We ran hybrid DFT (HSE06) on tetragonal MgAg2GeS4 in I-4 and found that its theoretical bandgap is 2.45 eV.

When CaC2-type barium peroxide is calculated with r²SCANh, the theoretical bandgap is 3.50 eV.

In experiments on Sr5Nb4O15 (P-3c1), the optical gap is 4.04 eV (at an unstated temperature, from the onset of diffuse reflectance, on a powder). We ran hybrid DFT (HSE06) on trigonal Sr5Nb4O15 (strontium niobium oxide) in P-3c1 and found that its theoretical bandgap is 4.47 eV.

Experimentally, CdSr2TeO6 (P21/c) has a band gap of 3.8 eV (powder, diffuse reflectance). When monoclinic CdSr2TeO6 in C2/m is calculated with G0W0 with spin-orbit coupling, the theoretical bandgap is 4.06 eV.

We ran rev-vdW-DF2 on tetragonal CdIn2F4 (cadmium indium fluoride) in I4/mmm and found that its theoretical bandgap is 1.40 eV.

We ran hybrid DFT (HSE06) on Be2Si2As3P in C2 and found that its theoretical bandgap is 1.60 eV.

We ran hybrid DFT (HSE06) on monoclinic MnAgAs2O7 in C2 and found that its theoretical bandgap is 1.84 eV.

When MgSi7P10 in P1 is calculated with hybrid DFT (HSE06), the theoretical bandgap is 1.77 eV.

We ran r²SCANh on hexagonal LaRhTe (lanthanum rhodium telluride) in P63/mmc and found that its theoretical bandgap is 0.00 eV.

We ran DFT (r2SCAN) on hexagonal YFe2Al intermetallic in P63/mmc and found that its theoretical bandgap is 0.00 eV.

When tetragonal Cs3IrO4 (cesium iridium oxide) in I4/mmm is calculated with DFT (r2SCAN), the theoretical bandgap is 0.59 eV.

We ran hybrid DFT (HSE06) on rhombohedral Mg2CoCr3S8 (magnesium cobalt chromium sulfide) in R-3m and found that its theoretical bandgap is 1.98 eV.

When alpha-manganese molybdate is calculated with hybrid DFT (HSE06), the theoretical bandgap is 3.81 eV.

When InGeSe in R-3m is calculated with hybrid DFT (HSE06), the theoretical bandgap is 0.57 eV.

When tetragonal Ti2MoAl intermetallic in P4/mmm is calculated with DFT (r2SCAN), the theoretical bandgap is 0.00 eV.

We ran DFT (r2SCAN) on monoclinic LaZrTa3O11 (lanthanum zirconium tantalum oxide) in C2 and found that its theoretical bandgap is 3.86 eV.

We ran r²SCAN+rVV10 on orthorhombic diselenium diiodide (Se2I2) in Aea2 and found that its theoretical bandgap is 1.19 eV.

We ran hybrid DFT (HSE06) on trigonal BaMg2N2 (barium magnesium nitride) in P-3m1 and found that its theoretical bandgap is 1.93 eV.

We ran hybrid DFT (HSE06) on orthorhombic yttrium(III) telluride (Y2Te3) in Fddd and found that its theoretical bandgap is 1.29 eV.

We ran DFT (r2SCAN) on orthorhombic Fe4Al3Ge (iron aluminum germanide) in Pmmm and found that its theoretical bandgap is 0.00 eV.

Experiment gives SiC (P63mc) a band gap of 3.3 eV (2H, indirect). We ran hybrid DFT (HSE06) on 2H-silicon carbide in P63mc and found that its theoretical bandgap is 3.15 eV.

When InNbO4 in P2/c is calculated with GW (G₀W₀@r²SCAN), the theoretical bandgap is 5.05 eV.

Experimentally, BiCuS2 (Pnma) has a band gap of 1.65 eV. When orthorhombic BiCuS2 (bismuth copper sulfide) in Pnma is calculated with r²SCAN+rVV10, the theoretical bandgap is 0.71 eV.

When hexagonal Mg2Pt3O8 (magnesium platinum oxide) in P63mc is calculated with hybrid DFT (HSE06), the theoretical bandgap is 2.92 eV.